Calculated properties

[rev-vdW-DF2] K3SbS4 (Cmc2_1, no. 36): volume = 28.6 Å³ per atom; vs measured: volume 29.12 Å³/atom (diffraction)